Computed values

orthorhombic elemental bromine (Cmce) (at 2 GPa) was studied in LDA, where its average volume per atom equals 25 Å³ per atom. In the lab, Br (Cmce) at ambient pressure shows a volume of 32.99 Å³/atom (170 K, diffraction). Within HSE06, Fe2Sb3 (R-3c) (+1.5% biaxial strain in the (0001) plane, other dimensions held) is found to have a calculated energy band gap of 0.0 eV.